DFT results

| Crystal | Space group | Case | Theory | Remark | Result | expt. |
|---|---|---|---|---|---|---|
| Mn2SSe | I4_1/amd, no. 141 | - | MACE-MPA-0 (machine-learned potential) | not the ground state | lowest optical phonon at the zone centre (negative if imaginary) 70.66 cm⁻¹ | - |
| Hf2ZrSiO8 | P-42m, no. 111 | on the lattice of Hf2ZrTiO8 | DFT (r2SCAN) | - | calculated smallest direct gap 4.267 eV | - |
| double perovskite Ba2CoWO6 | - | - | DFT (PBEsol) | - | magnetic moment 0.30 μB per atom | saturation moment per atom 0.21 μB (in a saturating field, 1.6 K, pulsed-field magnetization) |
| InGa3Al2N6 | C222, no. 21 | -2% biaxial strain in the (001) plane | DFT (r2SCAN) | - | energy relative to the unstrained cell 7.828 meV/atom; mean in-plane stress, positive in tension -5.509 GPa | - |
| CdPbSSe | R3m, no. 160 | - | hybrid DFT (HSE06) | - | formation energy -0.54 eV per atom | - |
| ZrVS2Se2 | P-3m1, no. 164 | - | DFT-LDA | - | magnetic moment 0.15 μB per atom | - |
| YScN2 | R-3m, no. 166 | - | PET-MAD-S 1.6 (machine-learned potential) | - | formation energy -2.06 eV per atom | - |
| NiIr2Cu21 | P2/m | - | DFT (r2SCAN) | - | density 10.52 g/cm³; mean distance to the nearest neighbour 2.511 Å; lattice constant a 4.415 Å; lattice constant b 10.20 Å; lattice constant c 6.235 Å; β of the conventional cell 90.32 ° | - |
| Ge2Bi2S5 | - | ultrathin sheet | hybrid DFT (HSE06) | doubtful | hole mass (harmonic mean over directions) 2.595 m_e | - |
| Mg4SSe2Te | R3m, no. 160 | - | DFT (r2SCAN) | - | hole mass (harmonic mean over directions) 0.512 m_e | - |
| VRuCoCd | P4mm, no. 99 | - | hybrid DFT (HSE06) | doubtful: it includes the strain energy of another functional's geometry | formation energy 0.02 eV per atom | - |
| Cu2CdGeS2Te2 | Ama2, no. 40 | +2.4% biaxial strain in the (100) plane, other dimensions held | DFT (r2SCAN) | - | density of states within about 0.4 eV of the Fermi level 0.144 states/eV per atom; energy relative to the unstrained cell 11.52 meV/atom; mean in-plane stress, positive in tension 3.092 GPa | - |
| delta-TiH2 | - | - | DFT (PBEsol) | - | density of states within about 0.2 eV of the Fermi level 0.564 states/eV per atom; mean Fermi velocity 1.948 10⁵ m/s | - |
| Na2MnSnSe4 | I-4, no. 82 | -2.4% uniaxial strain along [001] | hybrid DFT (HSE06) | - | magnetic moment 0.00 μB per atom | - |
| FePt2Ga | I4/mmm | -1% uniaxial strain along [001] | DFT (PBEsol) | - | magnetic moment 0.82 μB per atom | - |
| Cs2InF5 | P4/mmm, no. 123 | - | hybrid DFT (HSE06) | - | calculated band gap 7.03 eV | - |
| Mn8C | Fm-3m, no. 225 | - | PBEsol+SOC | doubtful | magnetic moment 0.08 μB per atom | - |
| TlIBr6 | R-3m, no. 166 | - | r2SCANh | - | calculated smallest direct gap 2.081 eV | - |
| MnTiCu | P4/nmm, no. 129 | - | DFT (PBEsol) | - | density of states within about 0.2 eV of the Fermi level 0.831 states/eV per atom | - |
| Hf2TiVO8 | Pmm2 | -0.8% uniaxial strain along [010] | DFT (PBEsol) | - | volume 12.3 Å³ per atom | - |
| RbTe | P-62m, no. 189 | at 2 GPa | hybrid DFT (HSE06) | - | change in volume -11.84 % | - |
| Sc4Pd2AgIn | R-3m, no. 166 | +1% biaxial strain in the (11-20) plane | PET-OMat-S (machine-learned potential) | - | energy relative to the unstrained cell 1.311 meV/atom; mean in-plane stress, positive in tension 1.035 GPa | - |
| HgGaBr4 | P-1, no. 2 | +1.5% biaxial strain in the (001) plane | PET-OMAD-S+D3(BJ) (machine-learned potential) | - | energy relative to the unstrained cell 1.049 meV/atom; mean in-plane stress, positive in tension 0.376 GPa | - |
| KMg4Sb3 | R-3m, no. 166 | - | WC | - | hole mass (harmonic mean over directions) 0.261 m_e | - |